Calculated properties

Rb2PoI6 (space group I4/m) by vdW-DF => formation energy -1.24 eV/atom
RbNaCdF6 (space group P312) by HSE06 (remark: doubtful: a missing or small moment may come from starting with too little spin, or none) => formation energy -1.76 eV/atom
Li3TaO4 (space group I-42m) by RPA@r2SCAN => formation energy -2.63 eV/atom
Al2ZrO5 (space group Cmcm) by PBEsol => formation energy -3.16 eV/atom
CsRb2Au3Br6 (space group C2/m) by MS-B86bl (remark: doubtful: it includes the strain energy of another functional's geometry) => formation energy -0.98 eV/atom
CaMgGe3 (space group Pmn21) by PBEsol => formation energy -0.21 eV/atom
MnSF (space group P3m1) by r2SCAN (remark: not the ground state; doubtful: it includes the strain energy of another functional's geometry) => formation energy -1.61 eV/atom
Ga3NPSb (space group P3m1) by PBEsol => formation energy -0.01 eV/atom
Hf2PtS4Se2 (space group C2/m) by rVV10 => formation energy -1.17 eV/atom
ZrMo2N3 (space group P-6m2) by PBEsol => formation energy -0.81 eV/atom
Y2AuAg (space group Amm2) by PET-OMat-S (machine-learned potential) => formation energy -0.63 eV/atom
K5H3F2 (space group C2/m) by r2SCAN+SOC (remark: doubtful: it includes the strain energy of another functional's geometry) => formation energy -1.34 eV/atom
Ta2Mo4CrWN4 (space group I4mm) by SevenNet-l3i5 (machine-learned potential) => formation energy -0.53 eV/atom
SrTiN2 (space group R-3m) by RPA@r2SCAN => formation energy -1.20 eV/atom
Sc4GaAs5 (space group Imm2) by optB88-vdW (remark: doubtful: it includes the strain energy of another functional's geometry) => formation energy -0.78 eV/atom
MgCu2SnTe3Se (space group Cm) by r2SCAN => formation energy -0.43 eV/atom
Ag2SnH6 (space group Fm-3m) by r2SCAN+SOC => formation energy 0.77 eV/atom
Zn2MgO3 (space group P-3m1) by PBEsol+D3(BJ) => formation energy -2.03 eV/atom
WMoN2 (space group P3m1) by PBEsol => formation energy -0.25 eV/atom
AcZn2PAs2N2 (space group Fmm2) by PBEsol => formation energy -0.39 eV/atom
CdMnTe2 (space group Pmm2) by PBEsol (remark: not the ground state) => formation energy -0.12 eV/atom
Ca4Pd4MgZn (space group C2/m) by HSE06 => formation energy -0.76 eV/atom
AlAgCu2 (space group P4mm) by HSE06 (remark: doubtful: it includes the strain energy of another functional's geometry) => formation energy -0.07 eV/atom
Mo6CuAg (space group Pm-3) by PET-OMat-S (machine-learned potential) => formation energy 0.31 eV/atom
Zr2HfIn3 (space group P4/mmm) by HSE06 => formation energy -0.36 eV/atom
GaSbSSe2 (space group P3m1) by rVV10 => formation energy -0.37 eV/atom
Ga5NAs4 (space group Imm2) by HSE06 => formation energy -0.33 eV/atom
YScInN3 (space group I4mm) by WC (remark: doubtful: it includes the strain energy of another functional's geometry) => formation energy -1.19 eV/atom
Y2N (space group R-3m) by HSE06+D3(BJ) => formation energy -1.25 eV/atom
ZrTiSi (space group I4/mmm) by LDA (remark: doubtful: it includes the strain energy of another functional's geometry) => formation energy -0.82 eV/atom
Sc6Bi2PS3 (space group C2/m) by rev-vdW-DF2 (remark: doubtful: it includes the strain energy of another functional's geometry) => formation energy -1.47 eV/atom
CaCN2 (space group R-3m) by MS2 => formation energy -0.90 eV/atom [experiment: formation enthalpy -351 kJ/mol (at 298 K)]